(0001) C40 NbSi₂ surface (P6₂22, No. 180), slab thickness = 10.9 Å
functional: LDA
remark: doubtful: it includes the strain energy of another functional's geometry
surface energy γ: 2.63 J/m2

HfZrCN (R3m, No. 160), neutral missing nitrogen atom (V_N), 28 atoms per supercell, pure elements as reference
functional: revPBE
remark: doubtful: it includes the strain energy of another functional's geometry
ΔEf: 3.06 eV

(100) ZrTiO₄ surface (Pmn2₁, No. 31), slab thickness = 5.8 Å
functional: vdW-DF-C09
calculated band-gap energy: 4.07 eV
expt.: bulk ZrTiO4 (alloy, Pbcn): band gap 3.65 eV (diffuse reflectance at room temperature)

(100) orthorhombic RuB₂ surface, slab thickness = 7.1 Å
functional: r2SCAN
mean nearest-neighbour distance: 1.881 angstrom
film thickness t from the outermost nuclear positions: 5.572 angstrom
separation of the closest pair of atoms: 1.712 angstrom

FeAsCl (Pmn2₁, No. 31), neutral iron on the arsenic site (Fe_As), supercell size: 24 atoms
functional: PBEsol
mean radial displacement of the defect's first coordination shell (positive outward): -0.046 angstrom
maximum host-atom displacement Δr_max: 0.090 angstrom

Pd2Cd3HgAl2 (Pm)
functional: PBEsol
formation energy: -0.26 eV/atom

(001) B33 ZrNi surface, slab thickness = 8.0 Å
functional: PBE
calculated band-gap energy: 0.00 eV
expt.: bulk ZrNi (CrB type, Cmcm): band gap 0 eV (a metal, no gap)

gamma′-TaCo₃
functional: WC
mean density of states in a window of roughly ±0.2 eV centred on EF: 0.943 states/eV per atom
average vF: 2.587 10⁵ m/s